Simulation summary

rev-vdW-DF2 run on SnTe (P42/mmc) finished: volume = 39.6 Å³ per atom [experiment: SnTe (Fm-3m): volume 31.55 Å³/atom (diffraction)]
r2SCAN run on PdNiIn (P4/nmm) finished: volume = 15.9 Å³ per atom
PET-OMat-S (machine-learned potential) run on Cu3AsS4 (P-43m), +2% uniaxial strain along [110], other dimensions held (remark: without LO-TO splitting) finished: ω_max(Γ) = 303 cm⁻¹
PET-OMat-S (machine-learned potential) run on SrSnTe2 (R-3m) finished: arithmetic mean of the Voigt and Reuss shear moduli = 21.17 GPa, modulus of elasticity (Hill average) = 52.91 GPa, C11 = 59.83 GPa, C12 = 16.97 GPa, C13 = 26.66 GPa, C33 = 57.32 GPa